ordered CsPbCl1.5Br1.5 [Pmmm] (ε_[010] = +0.8%, uniaxial) was studied in HSE06@PBE, where its computed band gap equals 2.07 eV. In the lab, unstrained CsPbCl1.5Br1.5 (alloy, Pnma) shows a band gap of 2.6 eV (diffuse reflectance).